DFT results

r2SCAN+D3(BJ) predicts that W3SnSe3Te5 (Pm) has an average volume per atom of 25 Å³ per atom.
SevenNet-l3i5 (machine-learned potential) predicts that NdRbTe2 (#166) has an average volume per atom of 40 Å³ per atom. Experiment gives NdRbTe2 (R-3m) a volume of 38.70 Å³/atom (diffraction).